DFT results

CuNiO2 (C2/m) (+0.5% biaxial strain in the (001) plane) was studied in r²SCAN+SOC (remark: doubtful), where its calculated energy gap equals 0.28 eV. In the lab, CuNiO2 (phase not stated) shows a band gap of 2.4 eV (sol-gel film, grain size 115 nm).

Within PBEsol, Zr3TiBi2P2 (P3m1) is found to have a bulk elastic modulus of 116 GPa.

Within LDA, ZrCuSn (P63mc, hexagonal) is found to have a density of states within about 0.2 eV of the Fermi energy of 0.402 states/eV per atom.

AuZn2Al6 (P-62m, hexagonal) was studied in MACE-MPA-0 (machine-learned potential) (remark: without LO-TO splitting), where its highest-frequency Γ mode without LO–TO splitting equals 268 cm^-1.

Within LDA, VPd2Pt (P4/mmm, tetragonal) is found to have a magnetic moment of 0.29 μB per atom.

Within PBEsol+DMFT, MoWSe4 (P-6m2) is found to have a maximum PM-phase persistent d-shell moment of 0.037 μ_B and a maximum short-time (τ = 0) d-shell moment of 1.754 μ_B.

In3P2Sb (P-4m2, tetragonal) was studied in HSE06 (remark: without LO-TO splitting), where its highest-frequency Γ mode without LO–TO splitting equals 318 cm^-1. Measurements on In3P2Sb (alloy, F-43m) find a highest zone-centre phonon of 295 cm⁻¹ (film, room-temperature Raman scattering).

Mg2Bi3As (C2, monoclinic) was studied in PET-OMat-S+D3(BJ) (machine-learned potential) (remark: doubtful: it relaxed to a cell whose proportions differ from the given one's by over 8%; without LO-TO splitting), where its highest-frequency Γ mode without LO–TO splitting equals 261 cm^-1.